* Ga1 Rh1 Sr1 (space group No. 129), (100) face, 8.7 Å slab: r2SCAN theoretical band gap 0.00 eV
* distrontium cuprate (space group No. 71): HSE06 (remark: doubtful: a missing or small moment may come from starting with too little spin, or none) theoretical band gap 1.95 eV [measured: band gap 1.5 eV (single-chain cuprate)]
* Ag2 In3 Sn2 (space group No. 12), (110) face, 8.4 Å slab: PBEsol theoretical band gap 0.00 eV
* Na2 P1 S4 Tl1 (space group No. 121), (100) face, 7.0 Å slab: HSE06 theoretical band gap 3.33 eV
* Na2LiCa6N3Se3 (space group C2/m): r2SCAN+D4 theoretical band gap 1.06 eV
* Ca2 O3 S3 Ti2 (space group No. 42): GW (G0W0 from HSE06) theoretical band gap 2.28 eV
* Fe4 Rh1 Zr5 (space group No. 123), (110) face, 4.5 Å slab: HSE06 theoretical band gap 0.00 eV
* Cs2PdS2 (space group Cmc21), (110) surface, 10.6 Å film: HSE03 theoretical band gap 1.09 eV
* HfCrSi (space group Pnma), (010) surface, 6.8 Å film: HSE06 theoretical band gap 0.00 eV
* Al2 Au1 Mg8 (space group No. 71), (001) face, 7.1 Å slab: PBEsol theoretical band gap 0.00 eV
* La2PSe (space group C2/c): r2SCAN+SOC theoretical band gap 0.00 eV
* Hf1 Pd2 Ti3 (space group No. 99), (110) face, 6.6 Å slab: HSE06 theoretical band gap 0.00 eV
* Br3 K1 Tl2 (space group No. 71), (010) face, 16.4 Å slab: mBEEF theoretical band gap 3.68 eV
* Sb1 Sc2 Te1 (space group No. 123), (110) face, 8.7 Å slab: PBEsol theoretical band gap 0.00 eV
* La4 Ru1 Zn2 (space group No. 12): HSE06 theoretical band gap 0.00 eV
* Al2 Ge2 O8 Sr1 (space group No. 147): r2SCAN theoretical band gap 4.56 eV